formula & symmetry & functional & volume [Å³/atom] & measured \\
\hline
GaNF & C2/m & sX-LDA & 18.0 & - \\
FeAl & Pnma & MEAM (force field) & 13.1 & FeAl (Pm-3m): volume 12.32 Å³/atom (diffraction) \\